DFT results

According to MACE-MPA-0 (machine-learned potential), BeAu4Se6 (R-3m) has a minimum optical phonon frequency ω_min at the Γ point (imaginary modes negative) of -98.07 cm^-1.

At the GW (G0W0@PBE) level, rutile TiO2 ([100] axis strained uniaxially by -1%) shows a computed band-gap energy of 3.15 eV. As measured, unstrained TiO2 (rutile, P42/mnm) has a band gap of 3.0 eV (bulk).

According to PBE, SnSi5C6 (No. 156) ((0001) plane strained biaxially by -4.5%, remaining dimensions unchanged) has a total energy per atom referenced to zero strain of 83.04 meV per atom and an average in-plane stress (tensile positive) of -28.41 GPa.

At the PBE level, HfZrTiO6 (P3m1) shows a directional harmonic mean hole mass ⟨1/mh*⟩⁻¹ of 0.708 m0.

At the PET-MAD-S 1.6+D3(BJ) (machine-learned potential) level, Ca3Ga2N4 (No. 15) shows an atomic volume of 13.5 Å^3/atom.

At the optB88-vdW level, a 2D form of MoReS4 (ε_biax = +4% in plane) shows a work function Φ of 4.68 eV.

According to PBEsol, InP has a B0 of 67 GPa. In experiments on it, the bulk modulus is 72.5 GPa.

At the PET-OMat-S (machine-learned potential) level, PdPtNi6 (No. 123) shows an E_form of -0.03 eV atom⁻¹.

According to GFN1-xTB (tight binding), Ag (No. 229) has an atomic volume of 19.1 Å^3/atom. In experiments on Ag (Fm-3m), the volume is 17.05 Å³/atom (293 K, diffraction).

At the r2SCAN+D3(BJ) level, Se5S (No. 1) ([001] axis strained uniaxially by +1%) shows a mean ε_trans of -0.318 %.

According to PET-MAD-S 1.6+D3(BJ) (machine-learned potential), ordered SnS1.4Se0.6 (No. 156) (10% unlike-species pairs, P3m1 ordering) has a total energy minus that of the P3m1 configuration in which 30% of pairs are unlike of -1.704 meV per atom.

According to r2SCAN, SiZr3O8 (No. 47) has a density of 5.801 g/cm3, a mean nearest-neighbour distance of 2.047 Å, a cell length a of 3.647 Å, a cell length b of 4.967 Å, a lattice parameter c of 6.791 Å and an average Si-site bond length (8 nearest neighbors) of 2.036 Å.

According to PBEsol, NbMo3N4 (No. 10) has a density of electronic states g(E) within roughly 0.2 eV on either side of the Fermi level of 0.483 states/eV per atom.

According to PBE, Rb2MoCl6 (Fm-3m) has a density of 2.943 g/cm3, a mean nearest-neighbour distance of 2.672 Å, a cell length a of 10.27 Å and an average Mo-site bond length (6 nearest neighbors) of 2.397 Å. Measurements on it find a = 9.99 Å (K2PtCl6 type, X-ray powder diffraction).

According to MACE-MPA-0 (machine-learned potential), V4CN3 (No. 47) has a B0 of 304 GPa.

According to PBE+D3(BJ), B2NP (Cmm2) (at 3 GPa) has a largest P–ligand distance in the first coordination shell of 1.848 Å and a volume change of -7.866 %.

At the SevenNet-l3i5+D3(BJ) (machine-learned potential) level, NaZnBO3 (No. 15) shows an atomic volume of 10.2 Å^3/atom.

According to PBE, YAlO3 (No. 148) has a computed Eg^dir of 4.897 eV.

According to PBE, Nb2Zr2TiN5 (No. 166) (same cell size and shape as Hf2Zr2TiN5) (remark: doubtful: the k-mesh, or the interpolation on it, may be too coarse) has a density of electronic states g(E) within roughly 0.2 eV on either side of the Fermi level of 0.387 states/eV per atom.

At the MACE-MPA-0 (machine-learned potential) level, TaTiPd2Si4 (No. 6) (under 2.5 GPa pressure) shows an atomic volume of 14.6 Å^3/atom.

According to r2SCAN, Pb2CuTeO6 (I4/m) has a magnetic moment per atom of 0.10 μB/atom.

At the PBE level, InAlAsN (No. 25) shows a density of 5.081 g/cm3, a mean nearest-neighbour distance of 2.142 Å, a cell length a of 3.248 Å, a cell length b of 4.072 Å, a lattice parameter c of 5.702 Å and an average N-site bond length (4 nearest neighbors) of 2.085 Å.

According to PBE+D3(BJ), Bi5SbSe6 (P3m1) has an atomic volume of 28.7 Å^3/atom.

At the PBE level, Ag2PdBr4 (P4/mmm) (remark: without LO-TO splitting) shows a maximum zone-center phonon frequency (no LO-TO splitting) of 253 cm^-1.

At the PBE level, ordered Zr0.5Ti0.5N (No. 123) (uniaxially strained by +3% along [001], zero transverse strain) shows a mean nearest-neighbour distance of 2.228 Å, a min. Ti–1NN distance of 2.228 Å and a largest Ti–ligand distance in the first coordination shell of 2.286 Å.

At the AM05 level, Sc2RuFeO6 (No. 25) (remark: doubtful) shows a density of electronic states g(E) within roughly 0.2 eV on either side of the Fermi level of 0.435 states/eV per atom, a DOS spin polarization near EF of -55.28 % and a max. atomic spin moment ms of 3.495 μ_B.

At the r2SCAN level, Sn2ZnO3 (No. 12) ((001) plane strained biaxially by +3%, remaining dimensions unchanged) shows an average in-plane stress (tensile positive) of 3.916 GPa.

According to PET-OMat-S+D3(BJ) (machine-learned potential), YScCl6 (R3) has an atomic volume of 27.8 Å^3/atom.

According to revPBE, CsTlI3 (Pm-3m) has a density of electronic states g(E) within roughly 0.2 eV on either side of the Fermi level of 0.291 states/eV per atom.

At the PBE level, ordered Sn0.5Si0.5O2 (No. 216) (remark: doubtful: it includes the strain energy of another functional's geometry) shows an E_form of -1.92 eV atom⁻¹.

According to PBEsol, Co2PtNiSi4 (No. 6) (same cell size and shape as Ir2PtNiSi4) has a density of electronic states g(E) within roughly 0.2 eV on either side of the Fermi level of 0.293 states/eV per atom.

At the r2SCAN level, Ni2Ge2O7 (No. 12) shows a max. atomic spin moment ms of 1.140 μ_B.